Simulation summary

[HISS] LaHfIr₂ in P4/mmm, no. 123: volume per atom = 19.7 A^3/atom
[HSE06] SrMgAg₅ in I-4m2, no. 119, +1.5% uniaxial strain parallel to [001]: theoretical band gap Eg = 0.00 eV
[r²SCAN] Zn₃Al₂S₅Se in R3, no. 146, (0001) biaxial strain, ε = -0.5%: εs = 8.1
[PET-OMat-S+D3(BJ) (machine-learned potential)] GeSbSe₃ in R-3, no. 148, +1% strain along [1-100], no Poisson relaxation (remark: without LO-TO splitting): maximum zone-center phonon frequency (no LO-TO splitting) = 305 cm⁻¹
[rVV10+SOC] FeC₂N₂S₂ in P-1, no. 2: highest spin magnetic moment among all atomic sites = 1.762 Bohr magnetons, max. abs. orbital moment on a single atom = 0.057 Bohr magnetons [lab value: FeC2N2S2 (C2/m): ordered moment 4.95 μB (for Fe, 10 K, neutron powder diffraction)]
[r²SCAN] SnGe₂O₆ in P-31m, no. 162: electron effective mass = 0.23 mₑ
[r2SCAN0] MgZn₂Se₂Te in Cm, no. 8: theoretical direct gap Eg,dir = 3.382 eV
[r²SCAN] SrBeSbH in P3m1, no. 156: volume per atom = 19.3 A^3/atom
[r²SCAN] NaCaLuH₆ in P-6, no. 174, at a pressure of 2.5 GPa: wavenumber of the lowest-lying optical phonon at the Brillouin zone centre (negative if imaginary) = 59.12 cm⁻¹
[Stillinger-Weber (force field)] cubic zinc(II) sulfide, -1% uniaxial strain parallel to [001]: volume per atom = 19.7 A^3/atom [lab value: unstrained ZnS (F-43m): volume 19.78 Å³/atom (diffraction)]
[r2SCAN+D3(BJ)-ATM] YTiMoIr₂ in I-4m2, no. 119: volume per atom = 19.1 A^3/atom
[r2SCAN-L] Pd₅Sn in C2/m, no. 12: volume per atom = 16.0 A^3/atom